First-principles data

With DFT-PBEsol, we obtain for a neutral Ge vacancy defect (next to 3 Si and 1 Sn) in SnGeSi in P3m1 (supercell of 24 atoms) an average outward displacement of the defect's nearest neighbors of -0.544 angstrom and a maximum displacement of a host atom from its unrelaxed position of 2.259 angstrom.
With DFT-r2SCAN, we obtain for a (111)-oriented film of In (indium) (thickness of about 8 Å, with substitution of the outermost In by Ti) a work function of 3.7 eV.
Calculations on MoWTa in Fmm2 with DFT-PBEsol yield a calculated VBM–CBM gap of 0.0 eV.
With rev-vdW-DF2, we obtain for an isolated sheet of GeS (germanium monosulfide) in R3m (3-layer) (remark: doubtful) an electron affinity of 5.8 eV. As measured, GeS (Pnma) has an electron affinity of 4.11 eV (photoemission ionisation energy minus band gap).
Calculations on body-centered cubic gold with PET-OMat-S (machine-learned potential) yield a volume of 18 Å³/atom. In the lab, Au (Fm-3m) shows a volume of 16.96 Å³/atom (diffraction).
With HSE06@PBE, we obtain for the (100) surface of Li2Sr2CTe in Pmn21 (8.2 Å film) a calculated VBM–CBM gap of 0.6 eV.
With DFT-PBEsol, we obtain for the (10-10) surface of Au2CuSn3 in P-3m1 (3.7 Å film) (remark: doubtful) a near-Fermi-level density of states (DOS, window half-width ≈ 0.2 eV) of 0.601 states/eV per atom.
Calculations on the (110) surface of zinc-blende CdSe in F-43m (17.2 Å film) with bond-order (force field) yield a surface energy σ of 0.7 J m⁻².
With DFT-r2SCAN, we obtain for K replacing Cs in LaCsSi4 in C2221 (dopant: K, 25%) a near-Fermi-level density of states (DOS, window half-width ≈ 0.4 eV) of 0.207 states/eV per atom.
Calculations on a (010)-oriented surface of Sc2Sb2SeTe5 in Cm (6.0 Å thick layer) with DFT-PBE yield an ionization energy of 4.9 eV.
Calculations on a (001)-oriented surface of FeB-type titanium monosilicide in Pnma (12.4 Å thick layer) with optB88-vdW yield a calculated VBM–CBM gap of 0.0 eV. Experimentally, bulk TiSi (Pnma) has a band gap of 0 eV (metallic, no gap).
With HSE06@PBE, we obtain for a neutral Br-on-Cl antisite in Li6O2ClBr in P4/mmm (40-atom cell) a calculated widest DOS gap near the Fermi level E_F of 6.089 eV and a calculated E_gap (HOMO-LUMO) of 6.089 eV.
Calculations on a (0001)-oriented surface of SnCu3 in P63/mmc (6.3 Å thick layer) with DFT (LDA) yield a surface energy σ of 1.3 J m⁻².
With DFT-PBE, we obtain for the (110) surface of SiSe2 in I-42d (10.6 Å film) an electron affinity of 4.2 eV.
Calculations on Ti6CSi2 in P-62m with DFT-PBE yield a cell parameter a of 6.728 angstrom, a length of lattice vector c of 3.265 angstrom, a volumetric mass density of 4.609 g/cm3, an average nearest-neighbor distance of 2.474 angstrom and an avg. distance from C to its 6 NNs of 2.280 angstrom.
Calculations on the (001) surface of Sr2AuC in Cmcm (5.0 Å film) with DFT-PBEsol yield an average nearest-neighbor distance of 2.689 angstrom, a vertical distance between the film's topmost and bottommost nuclei of 2.957 angstrom and a shortest nearest-neighbor distance of 2.594 angstrom.
Calculations on a (101) film of TiH2 (about 8 Å thick, with Cl for the outermost H) with SCAN yield a near-Fermi-level density of states (DOS, window half-width ≈ 0.2 eV) of 0.347 states/eV per atom.
With vdW-DF-C09, we obtain for Ag replacing Au in AuSrSi3 in I4mm (sublattice concentration 1/5) a near-Fermi-level density of states (DOS, window half-width ≈ 0.4 eV) of 0.268 states/eV per atom.
Calculations on Ge replacing In (site 1 of 3) in In3BiO6 in R3 (sublattice concentration 1/9) with DFT-PBEsol yield a substitutional energy of 1.1 eV.
Calculations on a (0001)-oriented surface of Co2Mn in P-3m1 (5.9 Å thick layer) with DFT-PBEsol (remark: doubtful) yield a near-Fermi-level density of states (DOS, window half-width ≈ 0.2 eV) of 1.609 states/eV per atom.
Calculations on a neutral Si vacancy in GeSiO4 in P2/c (24-atom cell, from the pure elements) with DFT-r2SCAN (remark: doubtful: it includes the strain energy of another functional's geometry) yield a defect formation enthalpy ΔH_f of 14.6 eV.
With DFT-PBEsol, we obtain for a (100)-oriented film of VO2 (vanadium dioxide) (thickness of about 11 Å, with substitution of the outermost O by S) an average nearest-neighbor distance of 1.895 angstrom, a vertical distance between the top and bottom atoms of 12.11 angstrom and a separation between a replacement atom and the closest atom in the rest of the thin film of 2.246 angstrom.
Calculations on a (11-20)-oriented surface of Zn2MgTe3 in P3m1 (6.5 Å thick layer) with DFT-PBE yield an ionization energy of 5.3 eV.
With DFT-r2SCAN, we obtain for a (010)-oriented surface of BaCsI3 in Pnma (10.5 Å thick layer) a calculated VBM–CBM gap of 4.2 eV.